{"compound": "Au", "space_group": "Fm-3m", "method": "DFT-r2SCAN", "lattice parameter a [Å]": 4.124, "experiment": "a = 4.08 Å (fcc)"}
{"compound": "NbTi5Si6", "space_group": "Immm", "system": "Al substituting for Si (site 1 of 3), 1 in 12", "method": "DFT-r2SCAN", "lattice parameter a [Å]": 3.645, "unit cell dimension b [Å]": 4.190, "unit-cell parameter c [Å]": 23.06, "avg. dopant–NN distance (12 neighbors) [Å]": 2.784, "change in average atomic volume [%]": 0.195}
{"compound": "Sr2CuGaO3S", "space_group": "P4/nmm", "method": "DFT-r2SCAN", "lattice parameter a [Å]": 3.858, "unit-cell parameter c [Å]": 15.75, "experiment": "a = 3.864 Å (powder XRD)"}
{"compound": "WCrO4", "space_group": "Cmmm", "system": "Mo substituting for W, 1 in 4", "method": "DFT-r2SCAN", "remark": "not the ground state", "lattice parameter a [Å]": 6.433, "unit cell dimension b [Å]": 6.688, "unit-cell parameter c [Å]": 2.947, "avg. dopant–NN distance (6 neighbors) [Å]": 2.032, "change in average atomic volume [%]": 0.565}